Computed values

intermetallic Ti$_3$VMn$_4$ in P4/mmm, neutral vanadium antisite on the Ti site (site 1 of 2), supercell size: 32 atoms, reference: pure elements by PBEsol -> E$_{form}$ -0.2 eV
Zr$_2$WSi$_2$ (zirconium tungsten silicide) in P4/mbm, V$_\text{W}^{×}$ defect, 30 atoms/cell by r2SCAN -> average nearest-neighbor outward relaxation at the defect site 0.049 Å, maximum host-atom displacement 0.084 Å
intermetallic Y$_4$PdCu$_2$Zn in R$\bar{3}$m by r2SCAN -> density of electronic states g(E) within roughly 0.2 eV on either side of the Fermi level 0.553 states/eV per atom
intermetallic Ti$_2$RhPdGa$_2$ in P$\bar{6}$m2, V$_\text{Ga}^{×}$ defect (next to 3 Pd, 2 Rh and 6 Ti), 36 atoms/cell by r2SCAN -> density of electronic states g(E) within roughly 0.4 eV on either side of the Fermi level 0.583 states/eV per atom
Ti2TaNbC4 in Pmm2, P substituting for C (site 4 of 4), 1 in 16 by HSE06 -> density of electronic states g(E) within roughly 0.4 eV on either side of the Fermi level 0.236 states/eV per atom
CaPd$_3$Ge$_2$ (calcium palladium germanide) in P6$_3$/mmc, V$_\text{Pd}^{×}$ defect (7-fold site), supercell size: 36 atoms, reference: pure elements by PET-OMAD-S (machine-learned potential) -> E$_{form}$ 1.3 eV
(100) intermetallic CaPtAuAl$_2$ surface in P4/nmm, t$_{film}$ = 4.3 Å by r2SCAN -> surface energy 1.1 J/m²
LiAgBi$_2$Se$_4$ (lithium silver bismuth selenide) in P2/m by r²SCAN+SOC -> computed largest energy gap near the Fermi level 0.204 eV, computed energy gap between occupied and unoccupied states 0.204 eV
intermetallic TiMo$_6$Co in C2/m, V$_\text{Mo}^{×}$ defect (next to 2 Co, 10 Mo and 2 Ti), supercell size: 24 atoms, reference: pure elements by HSE06 (remark: doubtful: it includes the strain energy of another functional's geometry) -> E$_{form}$ 3.3 eV
ordered LaCoGe$_{0.5}$Si$_{0.5}$ in P4mm by PBEsol -> net magnetization 0.1 μB per atom
Ca$_4$Zn$_2$N$_2$BiSb in I4/mmm by PBEsol -> density ρ 5.437 g cm⁻³, mean nearest-neighbour distance 2.437 Å, lattice parameter a 7.021 Å, unit-cell parameter c 8.051 Å, average bond length from Sb to its 12 closest atoms 3.301 Å, average bond length from Bi to its 12 closest atoms 3.301 Å
intermetallic Sc$_3$NiGa$_2$Al$_3$ in P31m, Cd$_\text{Ga}$ defect, 1 in every 6 substituted by PBEsol -> density of electronic states g(E) within roughly 0.4 eV on either side of the Fermi level 0.376 states/eV per atom
(010) intermetallic Sr$_3$In$_4$Al$_2$ surface in C2/m, t$_{film}$ = 9.7 Å by BEEF-vdW -> density of electronic states g(E) within roughly 0.2 eV on either side of the Fermi level 0.651 states/eV per atom
(100) La$_2$SbO$_2$ surface in I4/mmm, t$_{film}$ = 8.0 Å by SevenNet-l3i5 (machine-learned potential) -> surface energy 0.7 J/m²
(110) intermetallic Pt$_2$Pd$_3$Cu surface in P4/mmm, t$_{film}$ = 7.8 Å by HSE06 (remark: doubtful: it includes the strain energy of another functional's geometry) -> surface energy 1.6 J/m²
CaScB$_4$ (calcium scandium boride) in P6/mmm, (11$\bar{2}$0) slab, t$_{film}$ = 7.9 Å by LDA -> computed E$_{gap}$ 0.0 eV
BaCdO$_2$ (barium cadmium oxide) in Pnma by HSE06 -> lattice parameter a 6.175 Å, b-axis length 3.658 Å, unit-cell parameter c 12.01 Å, density ρ 6.900 g cm⁻³, mean nearest-neighbour distance 2.358 Å, shortest interatomic distance d$_{min}$ 2.236 Å; vs experiment: a = 6.168, b = 3.66, c = 11.95 Å (diffraction, on the paper's own axes)
NaRhF6 in Fm-3m, O substituting for F, 16.7% O by HSE12 -> M$_{tot}$ per cell 3 Bohr magnetons, maximum spin magnetic moment on a single atom 1.146 Bohr magnetons
IrRh3 in I4/mmm, (100) surface, 5.7 Å film by r²SCAN+SOC -> workfunction 5.1 eV
intermetallic TaW$_2$Mo$_2$ in R$\bar{3}$m by r2SCAN -> heat of formation -0.1 eV/atom
Ta$_9$VGe$_6$ (tantalum vanadium germanide) in Amm2, v$_\text{Ta}^{×}$ defect (next to 6 Ge, 7 Ta and 1 V), 32 atoms/cell by r²SCAN+SOC -> density of electronic states g(E) within roughly 0.4 eV on either side of the Fermi level 0.480 states/eV per atom
Y$_3$AlO (yttrium aluminum oxide) in R$\bar{3}$m, Fe$_\text{Al}$ defect, 1 in every 7 substituted by HSE06 -> density of electronic states g(E) within roughly 0.4 eV on either side of the Fermi level 0.459 states/eV per atom, spin polarization ratio near the Fermi energy -3.76 %, maximum spin magnetic moment on a single atom 3.333 Bohr magnetons
(010) Ga$_5$AlP$_4$As$_2$ surface in Cm, t$_{film}$ = 5.8 Å by HSE06 -> computed E$_{gap}$ 1.1 eV
Cs$_2$SrCdCl$_6$ (cesium strontium cadmium chloride) in Fm$\bar{3}$m, V$_\text{Cs}^{×}$ defect, supercell size: 30 atoms, reference: pure elements by r2SCAN -> E$_{form}$ 6.2 eV